Calculated properties

Crystal  Space group  System  Functional  Remark  E_vac − E_CBM [eV]  experimental value
MgZnSe2  R-3m, rhombohedral  (10-10) facet, 6.6 Å film  PBEsol+D3(BJ)  -  4.75  -
PbCl2  -  sheet  r2SCAN  -  4.11  -
Ta2O5  Cmmm, orthorhombic  (010) facet, 13.1 Å film  RPBE  -  4.40  Ta2O5 (phase not stated): electron affinity 3.3 eV
SiO2  -  slab model of the (100) surface, about 8 Å thick, with S for the outermost O  PBE  -  3.66  -
Pb3SnO4  Pm, monoclinic  two-dimensional crystal, 2 layers  LDA  doubtful  3.65  -
Mg2ZnO3  P-3m1, trigonal  (10-10) facet, 10.4 Å film  PBE+rVV10L  -  3.99  -
LaCuOTe  P4/nmm, tetragonal  (100) facet, 8.4 Å film  PBE  -  1.97  -
Cd2ZnSe3  I-4m2, tetragonal  (100) facet, 4.3 Å film  TPSS  -  3.62  -
hexagonal diamond Si  -  (0001) facet, 12.6 Å film, hydrogen-capped  HSE06@PBE  -  3.54  -
3R-MoS2  -  two-dimensional crystal, 3 layers  rev-vdW-DF2  doubtful  4.55  MoS2 (P63/mmc): electron affinity 4 eV
Mg2SSe  R3m  (11-20) surface, 6.1 Å film  PBE  -  3.32  -
LiAlO2  P41212  (001) surface, 9.4 Å film  LAK  -  2.25  -
2H-WTe2  -  two-dimensional crystal, 3 layers  HSE06@PBE  -  3.41  -
GeBi2Se2Te2  R3m, rhombohedral  two-dimensional crystal, 1 layer  rev-vdW-DF2  doubtful  4.72  -
LiCuO2  C2/m, monoclinic  (100) facet, 12.5 Å film  WC  -  5.83  -
HfSnS4  -  two-dimensional crystal  PBEsol  -  6.33  -
InBP2  R3m, rhombohedral  (11-20) facet, 7.4 Å film  RPBE  -  4.27  -
Ga6Te4SeS  -  two-dimensional crystal  HSE06  -  3.23  -
InGaSb2  P3m1, trigonal  (11-20) facet, 4.5 Å film  PBE  -  3.70  -
MgZn4O5  I-4, tetragonal  (100) facet, 3.6 Å film  PBE  -  4.68  Zn0.8Mg0.2O (P63mc): electron affinity 3.7 eV (film, UPS and UV-vis Tauc gap)
quartz-type GeO2  -  (0001) facet, 5.7 Å film  PBE+D3(BJ)  -  6.20  -
Sb2Te3  -  two-dimensional crystal  WC  -  4.43  -
ScSbSe2Te  R3m, rhombohedral  two-dimensional crystal, 3 layers  optB88-vdW  doubtful  6.45  -
SbBr3  C2/m, monoclinic  two-dimensional crystal, 4 layers  r2SCAN  -  4.21  -